TeSe3 (space group P4/mmm), +1.6% uniaxial strain along [001], other dimensions held
functional: r²SCAN
remark: doubtful
average band velocity magnitude at E_F: 12.15 10⁵ m/s
strain energy E_s: 1.974 meV atom⁻¹

Rb2LiBiCl6 (space group P4/mmm)
functional: GW (G0W0 from PBE)
calculated direct gap E_g,dir: 2.707 eV

YNiPb3 (space group Cmmm)
functional: PET-OMat-S (machine-learned potential)
remark: without LO-TO splitting
top zone-centre optical mode: 230 cm⁻¹

Y2MnIrPb2 (space group P-4m2)
functional: PBEsol
density of states at the Fermi level: 1.048 states/eV per atom
DOS spin polarization near E_F: 30.09 %
largest local magnetic moment (spin contribution): 3.447 μ_B

TiSiC2 (space group P3m1), +1% biaxial strain in the (0001) plane
functional: LDA
remark: doubtful
hole effective mass (harmonic mean over directions): 4.555 m₀

MgAg (space group R-3m)
functional: PBEsol
density of electronic states g(E) within roughly 0.2 eV on either side of the Fermi level: 0.300 states/eV per atom
average band velocity magnitude at E_F: 11.72 10⁵ m/s

simple cubic tin
functional: optB86b-vdW
density of electronic states g(E) within roughly 0.2 eV on either side of the Fermi level: 0.583 states/eV per atom
average band velocity magnitude at E_F: 13.09 10⁵ m/s

GeSi2C2 (space group R3m), -0.8% biaxial strain in the (0001) plane
functional: PBEsol
volume: 12.2 Å³/atom

InCuO (space group Cmme)
functional: LDA
remark: doubtful
density of electronic states g(E) within roughly 0.2 eV on either side of the Fermi level: 0.075 states/eV per atom

W3Ge2Si4 (space group Cm)
functional: r²SCAN
formation energy per atom: -0.14 eV atom⁻¹

CsPbBr2I (space group P4/mmm), -1.6% uniaxial strain along [110]
functional: PET-MAD-S 1.6 (machine-learned potential)
strain energy E_s: 0.723 meV atom⁻¹
uniaxial stress (+ tensile, − compressive): -0.319 GPa

rhombohedral sodium nickel oxide
functional: PBEsol
volume: 9.7 Å³/atom
experiment: NaNiO2 (C2/m): volume 9.98 Å³/atom (diffraction)

HfZrTi2Si8 (space group C222)
functional: PBEsol
volume: 15.0 Å³/atom

wurtzite zinc oxide, +3% biaxial strain in the (0001) plane
functional: PBEsol
lowest zone-centre optic mode frequency (negative when imaginary): 95.50 cm⁻¹

zinc-blende CdTe (space group F-43m)
functional: r2SCAN+D4
VRH shear modulus G: 13.93 GPa
E_VRH: 37.62 GPa
C11: 52.80 GPa
C12: 36.35 GPa
C44: 19.83 GPa
experiment: shear modulus 13.9 GPa (polycrystal), Young's modulus 37 GPa (zincblende), C11 53.51 GPa (zincblende, 298 K), C12 36.5 GPa (cubic, single crystal, 300 K, ultrasonic or resonance frequency), C44 20.4 GPa (cubic)

NaCl-type hafnium carbide
functional: r²SCAN
density of electronic states g(E) within roughly 0.2 eV on either side of the Fermi level: 0.119 states/eV per atom
intraband plasma frequency ω_p (isotropic average): 3.669 eV
orientation-averaged ρλ product: 28.10 10⁻¹⁶ Ω m²